Task: estimate the SevenNet-l3i5 (machine-learned potential) result for monoclinic K₂CdSnS₄ (C2, #5) (+0.8% [010] uniaxial strain).
Answer: cell volume per atom 30 Å³/atom

In the lab, VO2 (P42/mnm) at ambient pressure shows a volume of 9.77 Å³/atom (diffraction).
Task: estimate the PBEsol result for vanadium dioxide(R) (pressure: 4.5 GPa).
Answer: cell volume per atom 9 Å³/atom

Q: What does GFN1-xTB (tight binding) give for monoclinic Ge₅Si (P2₁, #4)?
A: The cell volume per atom is 22 Å³/atom.

Task: estimate the PET-MAD-S 1.6 (machine-learned potential) result for trigonal ScGaN₂ (P3m1, #156) (-1.5% [11̄00] uniaxial strain).
Answer: cell volume per atom 13 Å³/atom

Q: What does r2SCAN give for rhombohedral RbAlIn₂I₆ (R3, #146)?
A: The cell volume per atom is 45 Å³/atom.

Task: estimate the PET-OMAD-S (machine-learned potential) result for orthorhombic Cd₂ZnTe₃ (Imm2, #44).
Answer: cell volume per atom 32 Å³/atom

Task: estimate the r2SCAN result for rhombohedral AlB₄As₅ (R3m, #160).
Answer: cell volume per atom 15 Å³/atom

Q: What does r2SCAN give for monoclinic Rb₂ZrCl₂Br₄ (C2/m, #12) (-1% [010] uniaxial strain)?
A: The cell volume per atom is 33 Å³/atom.

Task: estimate the r²SCAN+rVV10 result for triclinic AuSCl (P1̄, #2).
Answer: cell volume per atom 24 Å³/atom

Q: What does revTPSS give for tetragonal V₂Ru (I4/mmm, #139)?
A: The cell volume per atom is 13 Å³/atom.

Q: What does PET-MAD-S 1.6 (machine-learned potential) give for tetragonal Mg₃ZnO₄ (I4̄2m, #121)?
A: The cell volume per atom is 12 Å³/atom.

Task: estimate the r2SCAN result for Ba3ZnO (Pm-3m).
Answer: cell volume per atom 33 Å³/atom